First-principles data

formula; space group; system; functional; computed smallest direct gap [eV]; observed
ScInAl2N4; I-4; -; HSE06; 4.024; -
4H-ZnS; -; -0.8% equibiaxial strain in (10-10); PBEsol; 2.145; unstrained ZnS (4H, P63mc): band gap 3.85 eV
ordered Sn0.25Si0.75; P-4m2; +2.25% [110] uniaxial strain, lateral dimensions fixed; HSE06@PBE; 0.950; -
SnZnO2; P4mm; -; LDA; 1.741; -
ordered Hf0.5Zr0.5O2; R-3m; -; PBEsol; 3.620; -
LaGaBi2O6; R3; -; HSE06; 3.605; -
1T-HfSe2; -; +1% (0001) biaxial strain, out-of-plane dimension fixed; GW (G₀W₀@PBE); 2.082; unstrained HfSe2 (1T, P-3m1): smallest direct gap 2.02 eV (reflectivity)
ordered NaBr0.75Cl0.25; Pm-3m; external pressure of 1 GPa; HSE06; 5.649; -